Simulation summary

| compound | space group | case | theory | result | measured |
|---|---|---|---|---|---|
| pyrochlore IrPbO3 | - | - | PBE | calculated electronic band gap 0.0 eV | - |
| La2Mn2O5N | C2 | - | r²SCAN | max. atomic moment 2.79 μB; magnetization 0.00 T; magnitude of the spin polarisation of the Fermi-level density of states 0.0 %; ferromagnetic stabilization energy relative to the lowest competing magnetic order -46 meV per magnetic atom | - |
| LiMn4P3 | I-4m2 | - | r2SCAN+rVV10 | crystal density 3.70 g/cc; energy above the lowest-energy combination of other phases 93 meV atom⁻¹; cohesive energy (E_coh) 3.82 eV/atom | - |
| 3R-WSe2 | R3m | - | HSE06 | calculated minimum direct band gap 2.01 eV | WSe2 (2H, P63/mmc): smallest direct gap 1.78 eV (single crystal, 117 K, A exciton series limit, n = 2 to 5, thickness above 200 nm, exciton absorption series) |
| GdBiCo2O6 | Pmc21 | - | r²SCAN | E_form -1.9 eV/atom | - |
| monoclinic cesium lead tantalum oxide (CsPbTaO5) | C2/m, no. 12 | - | r²SCAN | E_form -2.1 eV/atom | - |
| monoclinic rubidium lithium silver oxide (Rb4LiAgO4) | C2/m, no. 12 | - | r²SCAN | crystal density 4.85 g/cc; energy above the lowest-energy combination of other phases 64 meV atom⁻¹; cohesive energy (E_coh) 3.00 eV/atom | - |
| BaTiF6 | R-3m | - | r2SCAN+U | crystal density 4.34 g/cc; energy above the lowest-energy combination of other phases -95 meV atom⁻¹ | - |
| BaCoSiO4 | P1 | - | r2SCAN+U | net magnetic moment μ 0.0 μB/atom | - |
| orthorhombic TaLi2N2F | Pmmn, no. 59 | - | HSE06 | calculated minimum direct band gap 2.79 eV | - |
| monoclinic La(OH)3·H2O | Pm, no. 6 | - | r2SCAN+D4 | volume per atom 9 Å3/atom | - |
| hexagonal cesium potassium selenide (CsKSe) | P6_3/mmc, no. 194 | - | r2SCAN+rVV10 | first-stage gravimetric selenium release capacity 31.5 % | - |
| BiSb2I2 | C2/m | - | r2SCAN+rVV10 | E_form -0.2 eV/atom | - |
| Ba3CoO4 | C2/c | - | r2SCAN+U | max. atomic moment 2.32 μB; magnetization 0.23 T; ferromagnetic stabilization energy relative to the lowest competing magnetic order 1 meV per magnetic atom | - |
| trigonal lanthanum rhodium iodide (La2RhI2) | P-3m1, no. 164 | - | vdW-DF-cx | crystal density 6.25 g/cc; energy above the lowest-energy combination of other phases 58 meV atom⁻¹; electronic DOS g(EF) 0.62 per eV per atom | - |
| tetragonal LaSbTe | P4/nmm, no. 129 | - | r2SCAN+rVV10 | volume per atom 31 Å3/atom | - |
| tetragonal manganese beryllium silicide (Mn7Be4Si10) | I4/mmm, no. 139 | double counting: fixed, kelvin: 600 | PBEsol+DMFT at 600 K with a fixed double counting, paramagnetic | gap in the paramagnetic DMFT spectral function 0.0 eV; m*/m_band (DMFT) 1.9; DMFT electronic specific heat coefficient per formula unit 28.6 mJ/(mol K²); largest long-lived local moment along one axis in paramagnetic DMFT 1.2 μB; max. local √⟨m_z²⟩ (DMFT) 2.15 μB | - |
| tetragonal Zr-Ni-Al compound ZrNi2Al5 | I4/mmm, no. 139 | - | r²SCAN | volume per atom 14 Å3/atom | - |
| O1-CoO2 | - | - | r2SCAN+U+rVV10 | max. atomic moment 1.04 μB; magnetization 0.00 T | - |
| tetragonal barium chromium phosphide (BaCr2P2) | I4/mmm, no. 139 | - | r²SCAN | volume per atom 21 Å3/atom | - |
| monoclinic silver lead bromide (AgPb2Br5) | C2/c, no. 15 | - | PBE | E_form -0.8 eV/atom | - |
| monoclinic (C2H3N)2(Br2) | C2/m, no. 12 | - | r2SCAN+rVV10 | net magnetic moment μ 0.0 μB/atom | - |
| SmSI-type HfNCl | - | - | HSE06 | calculated minimum direct band gap 3.63 eV | smallest direct gap 4.0 eV (powder, optical spectroscopy) |
| rhombohedral barium strontium tungsten oxide (BaSr2WO6) | R3, no. 146 | - | PBE0 | calculated minimum direct band gap 5.40 eV; crystal density 6.40 g/cc; energy above the lowest-energy combination of other phases 15 meV atom⁻¹ | - |
| hexagonal lithium zinc phosphide (LiZnP) | P6_3mc, no. 186 | - | r²SCAN | volume per atom 15 Å3/atom | LiZnP (F-43m): volume 16.08 Å³/atom (diffraction) |
| rhombohedral V-W-Mo-Zn compound V2WMo6Zn | R-3m, no. 166 | - | PBE | crystal density 10.12 g/cc; energy above the lowest-energy combination of other phases 90 meV atom⁻¹; cohesive energy (E_coh) 5.80 eV/atom; electronic DOS g(EF) 0.63 per eV per atom | - |
| orthorhombic ordered Ir2Te0.5S2.5 | P2_12_12, no. 18 | - | HSE06 | calculated minimum direct band gap 1.30 eV | - |
| monoclinic lithium lutetium gold oxide (Li15Lu16AuO32) | Cm, no. 8 | - | HSE06 | calculated electronic band gap 5.0 eV | - |
| rhombohedral cesium manganese chloride (Cs3MnCl4) | R-3m, no. 166 | - | r2SCAN+U | volume per atom 42 Å3/atom | - |
| hexagonal vanadium palladium phosphide (V4PdP5) | P6_3/mmc, no. 194 | - | r²SCAN | incompressibility 133 GPa | - |
| NbFe4Al5 | Cmmm | - | r²SCAN | net magnetic moment μ 0.0 μB/atom | - |
| RbLiFe2O4 | Pma2 | - | r2SCAN+U | calculated electronic band gap 3.4 eV | - |